{"compound": "AgS2Sc", "space_group": "Fd-3m", "method": "DFT-HSE06", "net magnetic moment μ [Bohr magnetons per atom]": 0.00}
{"compound": "CsRhSb", "space_group": "P4/nmm", "method": "optB88-vdW", "ΔE_f [eV/atom]": -0.43}
{"compound": "tungstia (WO3)", "space_group": "Cmcm", "method": "r²SCAN+rVV10", "ΔE_f [eV/atom]": -2.32, "observed": "WO3 (P21/c): formation enthalpy -843.4 kJ/mol"}
{"compound": "Th2Cu", "space_group": "I4/mcm", "method": "linear response in PBEsol", "EPC constant λ": 0.76}
{"compound": "AlLaN2", "space_group": "C2/c", "method": "DFT-r2SCAN", "net magnetic moment μ [Bohr magnetons per atom]": 0.00}
{"compound": "IInS4Sb2", "space_group": "C2/m", "method": "r²SCAN+rVV10", "ΔE_f [eV/atom]": -0.46}
{"compound": "InSe", "space_group": "R-3m", "method": "DFT-HSE06", "theoretical minimum direct band gap [eV]": 1.11, "observed": "InSe (layered): smallest direct gap 1.42 eV (optical)"}
{"compound": "Br3Cl6Y", "space_group": "R-3", "method": "r²SCAN+rVV10", "net magnetic moment μ [Bohr magnetons per atom]": 0.00}
{"compound": "HgSnTe4Tl2", "space_group": "I-42m", "method": "r²SCAN+rVV10", "cell volume per atom [Å³/atom]": 32.5, "observed": "volume 31.54 Å³/atom (175 K, diffraction)"}
{"compound": "zirconium phosphite (Zr(HPO3)2)", "space_group": "P-3m1", "method": "perturbation theory for the Raman spectrum (r²SCAN, on vdW-DF3-opt2's modes)", "Raman efficiency of the most intense line between 700 and 1400 cm⁻¹ [10⁻⁹ per cm and steradian]": 226.6, "Raman peak area ratio A(strongest, 700–1400 cm⁻¹)/A(total above 50 cm⁻¹) for non-LO modes [%]": 41, "combined scattering efficiency of all Raman peaks from 700 to 1400 cm⁻¹ (longitudinal optical phonons omitted) [10⁻⁹ per cm and steradian]": 281.9}
{"compound": "GeAs", "space_group": "P63/mmc", "method": "r²SCAN+rVV10", "ΔE_f [eV/atom]": -0.04}
{"compound": "Lu2Rh", "space_group": "I4/mmm", "method": "r²SCAN, for the best-conducting or the mean polarisation", "lowest plasmon energy for the electric field along the most conductive direction or averaged over directions [eV]": 13.43}